Computed values

* Ni₆TaGeSi in P-6, #174, fixed Pt₆TaGeSi cell: PW91 DOS near EF (about ±0.2 eV) 0.554 states/eV per atom
* PbTiCSn in Pmm2, #25, P = 2 GPa: PBEsol DOS near EF (about ±0.2 eV) 0.571 states/eV per atom
* Si8GeCSn6 in Cm, +0.8% uniaxial strain along [001]: PBE longest center-to-vertex distance in the C coordination polyhedron 2.354 Å, ⟨ε⊥⟩ -0.266 %
* C14 ScOs₂, [1-100] axis strained uniaxially by +1.5%: r2SCAN V/N 16.6 Å3/atom
* WTeS₆ in P4/mmm, #123: PBEsol computed E_gap 0.00 eV
* BaBiO₂Br in I4mm, #107, [110] axis strained uniaxially by +1%: PBEsol strain energy per atom 0.627 meV atom⁻¹, uniaxial stress (tension positive) 1.019 GPa
* Lu₄Ag₂LiCuS₈ in Cm, #8, under biaxial strain of -2.25% in the (001) plane, other dimensions fixed: PBEsol+D3(BJ) hole effective mass (harmonic mean over directions) 0.428 m_e
* Nb₂TiVO₈ in Pmmm, #47: MACE-MPA-0 (machine-learned potential) arithmetic mean of the Voigt and Reuss shear moduli 70.51 GPa, polycrystalline Young's modulus (Hill) 189.0 GPa
* TiO2-II in Pbcn: PET-OMAD-S (machine-learned potential) V/N 10.1 Å3/atom [experiment: TiO2 (P42/mnm): volume = 10.39 Å³/atom (300 K, diffraction)]
* Ti₂MoPtSi₄ in Pm, #6, under biaxial strain of +3% in the (001) plane, other dimensions fixed: WC DOS near EF (about ±0.2 eV) 0.724 states/eV per atom
* Mg₃O₂Se in P-3m1, #164: WC heat of formation -2.02 eV atom⁻¹
* NaGa₂ in I4/mmm, #139: PW91 lowest q = 0 optical phonon frequency ν_opt (minus sign if imaginary) 62.44 cm-1
* Pt₄GeSi in P-6m2, #187, P = 2.5 GPa: SCAN DOS near EF (about ±0.2 eV) 0.422 states/eV per atom
* HfSn3S8 in R-3m, on the lattice of TiSn3S8: PBE average nearest-neighbor distance ⟨dNN⟩ 2.573 Å, ⟨d⟩ from the Hf site to its 6 NNs 2.558 Å
* TaWC₂ in P4/mmm, #123: SCAN DOS near EF (about ±0.2 eV) 0.381 states/eV per atom, average electron speed at the Fermi level 8.723 10⁵ m/s
* Ca2TiSnO6 in Amm2: LDA+U (remark: doubtful) CBM effective mass 1.06 m_e
* Sn₃Si₂ in R3m, #160: PBE (remark: doubtful: it includes the strain energy of another functional's geometry) heat of formation 0.15 eV atom⁻¹
* TiTaRuAl in P4mm, #99: PBEsol DOS near EF (about ±0.2 eV) 1.139 states/eV per atom, average electron speed at the Fermi level 2.434 10⁵ m/s
* LuCo₉Ge₂ in I4₁/amd, #141: PBE net magnetic moment μ 0.84 μB/atom
* PbSnS2 in P3m1: rev-vdW-DF2 computed smallest direct gap 0.870 eV
* WSSe in P-3m1, #164: PBE0@PBE computed E_gap 1.82 eV [experiment: WSSe (P3m1): optical gap = 1.9 eV (film, 1 layer, 0 K, photoluminescence)]
* KNaF₂ in R-3m, #166, +6.75% shear, axes [11-20] and [0001]: vdW-DF-cx strain energy per atom 6.247 meV atom⁻¹, σ_shear 1.860 GPa
* Sn2SbAuSe5 in P3m1: PBEsol DOS near EF (about ±0.2 eV) 0.444 states/eV per atom
* MnCl₃ in R3, #146: r2SCAN+rVV10 computed E_gap 0.25 eV